compound, space group, system, measured, theory, remark, result
IrNi6Au, P4/mmm, -, -, DFT-LDA, -, magnetic moment 0.22 Bohr magnetons per atom
Ta3Zr2CN4, P3m1, -, -, PET-OMat-S (machine-learned potential), without LO-TO splitting, highest Γ-point phonon frequency 599 cm^-1
GdRuGe2, P21/m, -, -, r2SCAN meta-GGA, doubtful: it includes the strain energy of another functional's geometry, ΔH_f -0.66 eV atom⁻¹
cubic BaZrO3, Pm-3m, -, "band gap = 5.0 eV (perovskite, powder, optical spectroscopy)", HSE06 hybrid DFT, -, calculated band gap E_g 4.71 eV
β-PbO, Pbcm, at 4 GPa, "PbO (massicot (β), Pbcm) at ambient pressure: band gap = 2.8 eV (approximate value)", r2SCAN+rVV10, -, calculated band gap E_g 2.22 eV
ordered Mg0.5Cd0.5Se0.75Te0.25, C2, -, -, PET-MAD-S 1.6+D3(BJ) (machine-learned potential), -, Hill shear modulus 15.64 GPa; E_Hill 42.19 GPa; Hill-averaged Poisson ratio 0.348; polycrystalline longitudinal elastic wave velocity v_l 3.810 km s⁻¹; polycrystalline shear wave velocity 1.838 km s⁻¹; elastic-constant Debye temperature T_D 201.1 K
CaTiIrGa, F-43m, -, -, RPA@r2SCAN, -, ΔH_f -0.39 eV atom⁻¹
cubic Y2O3, Ia-3, -, volume = 14.89 Å³/atom (diffraction), MACE-MPA-0 (machine-learned potential), -, average volume per atom 15.3 Å³ per atom
CsCl-type CsBr, Pm-3m, "-2.4% biaxial strain in the (110) plane, other dimensions held", -, vdW-DF2, -, electron band mass 0.31 m₀
Mn7Ru, I4/mmm, -, -, MACE-MPA-0 (machine-learned potential), not the ground state, ΔH_f -0.01 eV atom⁻¹
InAl3As2P2, P3m1, "-1.5% uniaxial strain along [11-20], other dimensions held", -, DD-PBE0, -, calculated band gap E_g 2.01 eV
Nb2SSeTe2, P3m1, P3m1 order with 8% unlike pairs, -, r2SCAN meta-GGA, -, calculated band gap E_g 0.00 eV
Sb4N6O, Pnnm, -, -, HSE06 hybrid DFT, -, ΔH_f 0.73 eV atom⁻¹
Zr2O, P4_2/mnm, -, -, rMS-RPBEl, -, average volume per atom 16.1 Å³ per atom
KScIn2Br6, R3, at 6 GPa, -, DFT (PBEsol), -, calculated band gap E_g 2.12 eV
ZrMn6GaPb5, P-6m2, -, -, HSE12s, not the ground state, average volume per atom 22.3 Å³ per atom